First-principles data

crystal; space group; case; expt.; theory; remark; result
CuAu-ordered copper indium sulfide; P-4m2; -; CuInS2 (I-42d): formation enthalpy = -222 kJ/mol (give or take 0.034, from 902 to 1,110 K, by Knudsen-cell mass spectrometry); vdW-DF3-opt1; -; formation energy per atom -0.58 eV/atom
eta-Sn4Au; Ccce; (010) surface, 5.9 Å film; -; DFT (PBEsol); -; surface formation energy 0.41 J m⁻²
Y8SiBi3Te4; R-3m; neutral yttrium vacancy (next to 3 Bi and 3 Te), 32-atom cell; -; DFT (r2SCAN); -; "average outward breathing displacement of the defect's nearest neighbours -0.067 Å; maximum host-atom displacement 0.115 Å"
VNbZr2N4; P1; -; -; DFT (PBEsol); -; volume 10.8 A^3/atom
Pd5V; Cmmm; -; -; MEAM (force field); -; lowest q = 0 optical phonon frequency ν_opt (minus sign if imaginary) 122.0 cm⁻¹
AgMg7Si4; P-1; close pair; -; DFT-LDA; doubtful: it includes the strain energy of another functional's geometry; energy change ΔE on forming the pair from isolated defects 0.100 eV
BaZn2AlGe; I4mm; neutral Zn vacancy, 25-atom cell, from the pure elements; -; r²SCAN+SOC; -; E_f 1.05 eV
Ba2Si (dibarium silicide); Pnma; (001) surface, 19.9 Å film; -; optB88-vdW; -; vacuum work function 2.17 eV
V2Al3; C2/m; neutral Al vacancy (12-fold site), 30-atom cell, V-rich; -; DFT-LDA; doubtful: it includes the strain energy of another functional's geometry; E_f 2.22 eV
Na2FrSbS4; I-42m; -; -; DFT (r2SCAN); -; "cell parameter a 7.378 Å; c 9.076 Å"
NbMoCu2Al8; P312; neutral Mo-on-Cu antisite (next to 9 Al and 3 Mo), 36-atom cell; -; DFT (r2SCAN); -; "average outward breathing displacement of the defect's nearest neighbours 0.021 Å; maximum host-atom displacement 0.135 Å"
Ni2CoFe; P-3m1; -; -; DFT (PBEsol); without LO-TO splitting; highest phonon wavenumber at q = 0 (without LO–TO splitting) 298 cm⁻¹
CoZrSi3; Cmmm; (100) surface, 3.8 Å film; -; DFT (PBEsol); -; magnetic moment 0.12 μB per atom
Ga3CuPd4La2; P-4m2; neutral gallium-on-palladium antisite defect (site 2 of 3), 30-atom cell; -; hybrid DFT (HSE06); -; DOS within ~0.4 eV of E_F 0.502 states/eV per atom
ordered Zr0.5Ti0.5O2; P-421m; -; Zr0.5Ti0.5O2 (alloy, Pbcn): band gap = 3.65 eV (diffuse reflectance at room temperature); GW (G₀W₀@r²SCAN); -; computed minimum direct band gap 4.074 eV
SnAu; -; (110) film, about 15 Å thick, with In for the outermost Sn; -; DFT-LDA; -; DOS within ~0.2 eV of E_F 0.393 states/eV per atom
Cu9Pd2Pt; P4/mmm; neutral copper vacancy (site 2 of 4), 48-atom cell, from the pure elements; -; DFT (PBEsol); -; E_f 1.43 eV
PbFe2Ba3O9; P-3m1; neutral lead-on-iron antisite defect, 30-atom cell, from the pure elements; -; hybrid DFT (HSE06); doubtful: it includes the strain energy of another functional's geometry; E_f 1.90 eV
Sc5Si2Te2; -; (001) film, about 11 Å thick (on the ordered crystal's own axes), with Y for the outermost Sc; -; DFT (PBEsol); -; "mean nearest-neighbor separation 2.723 Å; height difference Δz between the highest and lowest atoms 9.855 Å; substituent–host NN distance in the slab 2.724 Å"
D022 niobium trialuminide; -; lanthanum on the niobium site, 1 in 9; -; OFR2; -; DOS within ~0.4 eV of E_F 0.232 states/eV per atom
CoMg; Fd-3m; neutral cobalt vacancy (site 1 of 2), 24-atom cell; -; DFT (r2SCAN); -; "average outward breathing displacement of the defect's nearest neighbours -0.065 Å; maximum host-atom displacement 0.066 Å"
Sn2TiPb3O9; P3m1; neutral tin vacancy (site 1 of 2), 30-atom cell; -; MS1; doubtful: the moment doesn't fit the electron count, so bands are partly filled on this k-mesh; "cell spin magnetic moment 2.558 μB; largest local magnetic moment (spin contribution) 0.696 μB"
PdBa3O4; I4/mmm; -; -; DFT (r2SCAN); -; "strong optical absorption onset E_onset at 10 μm⁻¹ 3.536 eV; power reflection coefficient at 589 nm 17.55 %; n at 589 nm 2.442; extinction coefficient at 589 nm 0.000; n at 193 nm 1.983; extinction coefficient at 193 nm 0.816"
FeMgPO5; P1; neutral interstitial hydrogen atom, 32-atom cell; -; r²SCANh; -; "computed width of the largest electronic gap close to E_F 2.040 eV; computed HOMO-LUMO gap 0.000 eV"
Mg2CdZn2O5; C2; neutral O vacancy (next to 2 Mg and 2 Zn), 30-atom cell, from the pure elements; -; MACE-MPA-0+D3(BJ) (machine-learned potential); -; E_f 5.38 eV
Ga6Mg2Ba; Immm; zinc on the gallium site (3-fold site), 1 in 24; -; DFT (PBEsol); -; substitutional energy 0.18 eV
Au3Ni3Te8; R-3m; bismuth on the gold site (6-fold site), 1 in 6; -; DFT (PBEsol); -; substitutional energy 0.47 eV
AlB2-type Ga2Ba; -; -; -; DFT (PBEsol); -; formation energy per atom -0.49 eV/atom
InPtCe; P-62m; neutral indium-on-platinum antisite defect (next to 6 Ce and 3 In), 27-atom cell; -; DFT-LDA; doubtful: the average over energy may be far from the value at the Fermi level itself, and can even change the other way; "DOS within ~0.4 eV of E_F 3.671 states/eV per atom; spin polarization around the Fermi energy 13.83 %"
Ru2PtNiAl4; P4/mmm; Cu substituting for Ni, 1 in 4; -; r²SCAN-L; -; DOS within ~0.4 eV of E_F 0.277 states/eV per atom
ZrHf3Se3Te5; P3m1; chlorine on the tellurium site (site 1 of 5), 1 in 20; -; r²SCAN+D3(BJ); -; DOS within ~0.4 eV of E_F 0.242 states/eV per atom
Hf4C2SbTe; P-6m2; silicon on the carbon site, 1 in 8; -; hybrid DFT (HSE06); -; substitutional energy 1.70 eV